Computed values

| crystal | symmetry | system | functional | remark | result | expt. |
|---|---|---|---|---|---|---|
| ordered In₀.₅Al₀.₅Sb | P-4m2 | ε_biax = +2% in the (110) plane | PBEsol | - | energy relative to the unstrained cell 5.193 meV/atom; mean in-plane stress, positive in tension 1.286 GPa | - |
| Ge5Sn7 | P3m1 | - | PET-OMAD-S (machine-learned potential) | - | bulk modulus 46 GPa | - |
| ordered Ga₀.₇₅Al₀.₂₅P₀.₅Sb₀.₅ | Pmm2 | - | PBE | - | volume 25 Å³/atom | - |
| ZrTaSi2 | Pmm2 | - | PET-OMAD-S (machine-learned potential) | doubtful: it relaxed to a cell whose proportions differ from the given one's by over 8% | formation energy -0.5 eV/atom | - |
| ordered VSn₀.₅Ge₀.₅ | Pmmm | at 12 GPa | PBEsol | - | longest distance from V to its first shell of neighbours 2.953 Å; change in volume -7.057 % | - |
| ZnIn₂ | I4/mcm | - | PBE | - | volume 23 Å³/atom | - |
| SrVPb₂ | I4/mmm | - | PBEsol | - | lowest optical phonon at the zone centre (negative if imaginary) -54.03 cm⁻¹ | - |
| SnHf₂O₆ | C2 | - | r2SCAN | doubtful: it includes the strain energy of another functional's geometry | formation energy -2.8 eV/atom | - |
| Ba2LaSbO6 | R-3 | -1% biaxial strain in the (0001) plane | r2SCAN | without LO-TO splitting | highest zone-center phonon frequency 734 cm-1 | - |
| ZrSi3C2Ge2 | Pm | - | r2SCAN | - | density 4.365 g/cm³; mean distance to the nearest neighbour 2.037 Å; lattice constant a 5.225 Å; lattice constant b 3.579 Å; lattice constant c 7.027 Å; β of the conventional cell 93.43 ° | - |
| HfZr₂NbO₈ | P-4m2 | under uniaxial strain of +3% in the [100] direction | PBEsol | - | energy relative to the unstrained cell 7.466 meV/atom; uniaxial stress, positive in tension 7.562 GPa | - |
| SrRuSe₃ | Pm-3m | - | SevenNet-l3i5 (machine-learned potential) | - | shear modulus (Hill average) 4.48 GPa; Young's modulus (Hill average) 13.11 GPa; elastic constant C11 63.71 GPa; elastic constant C12 59.39 GPa; elastic constant C44 7.26 GPa; Poisson's ratio (Hill average) 0.464 | - |
| MoS₂ | - | ultrathin sheet, uniaxially strained in-plane by +1.6%, normal to a shortest lattice vector | PBEsol | - | energy relative to the unstrained cell 2.774 meV/atom; uniaxial stress, positive in tension 2.048 N/m | - |
| Pb₅C₃Ge₂ | P3m1 | - | r2SCAN | doubtful: it includes the strain energy of another functional's geometry | formation energy 1.0 eV/atom | - |
| GeSiO4 | P21 | at 12 GPa | HSE06@PBE | - | calculated band gap 6.0 eV | - |
| MoCo2 | Fd-3m | on the lattice of TaCo2 | PBE | doubtful | density of states within about 0.2 eV of the Fermi level 1.478 states/eV per atom; spin polarisation near the Fermi level -19.12 %; largest spin moment on one atom 1.451 μB | - |
| ordered Cs₀.₅Rb₀.₅H | R-3m | - | PBE | - | lowest optical phonon at the zone centre (negative if imaginary) 41.46 cm⁻¹ | - |
| CdHgZnTe₃ | Imm2 | - | r2SCAN | - | mean electron effective mass 0.06 m_e | - |
| LaZn₃Si₂ | P6/mmm | - | SevenNet-l3i5 (machine-learned potential) | - | formation energy -0.2 eV/atom | - |
| half-Heusler HfCoBi | - | - | PBEsol | - | Poisson's ratio (Hill average) 0.275; longitudinal speed of sound in a polycrystal 4.283 km/s; transverse speed of sound in a polycrystal 2.385 km/s; elastic Debye temperature 296.0 K | - |
| ordered W₀.₅Mo₀.₅Te₂ | - | ultrathin sheet, biaxial strain ε_∥ = +2% | PBE | - | hole mass (harmonic mean over directions) 0.486 m_e; energy relative to the unstrained cell 9.373 meV/atom; mean in-plane stress, positive in tension 1.937 N/m | - |
| Sn₃Se₂Te | P-3m1 | - | SevenNet-0 (machine-learned potential) | - | formation energy -0.4 eV/atom | - |
| perovskite CsCdF₃ | - | - | LDA+U | - | calculated smallest direct gap 4.197 eV | - |
| ordered W₀.₂₅Mo₀.₇₅S₀.₂₅Te₁.₇₅ | Pm | - | LAK | - | density of states within about 0.4 eV of the Fermi level 0.248 states/eV per atom | - |
| Al2B4N3P3 | Amm2 | - | r²SCAN+rVV10 | - | hole mass (harmonic mean over directions) 0.622 m_e | - |
| Ca₂ZnN₂ | I4/mmm | - | HSE06@PBE | - | calculated band gap 1.8 eV | band gap 1.6 eV (crystalline Ca2ZnN2, powder) |
| MgGeSi₂O₆ | R3 | - | TPSS | - | calculated band gap 3.2 eV | - |
| NiCuAl2 | Imm2 | -0.5% uniaxial strain along [001] | PBEsol | - | lattice constant a 2.752 Å; lattice constant b 7.780 Å; lattice constant c 4.712 Å; density 5.799 g/cm³; mean distance to the nearest neighbour 2.479 Å; shortest distance from Ni to its first shell of neighbours 2.474 Å | - |
| Sr2ScNbO6 | I4/m | +3% uniaxial strain along [100], other dimensions held | r²SCANh | - | calculated band gap 4.2 eV | - |
| MnPt₅Ni₆ | P4/mmm | +2% biaxial strain parallel to (001), zero out-of-plane strain | PET-OMat-S (machine-learned potential) | - | energy relative to the unstrained cell 14.09 meV/atom; mean in-plane stress, positive in tension 8.171 GPa | - |
| Sn2S2SeTe | P3m1 | - | HSE06 | - | calculated band gap 0.0 eV | - |
| Pb₃SSe₂ | C2/m | ε_biax = +3.6% in the (001) plane | LDA | - | energy relative to the unstrained cell 17.21 meV/atom; mean in-plane stress, positive in tension 2.830 GPa | - |